Calculated properties

We ran PBEsol on the (010) surface of Ti2N2O in Cmc21 (9.0 Å film) and found that its E_vac − E_CBM is 2.65 eV.
We ran HSEsol on the (11-20) surface of GeS in R3m (7.5 Å film) and found that its E_vac − E_CBM is 3.89 eV. In experiments on GeS (Pnma), the electron affinity is 4.11 eV (photoemission ionisation energy minus band gap).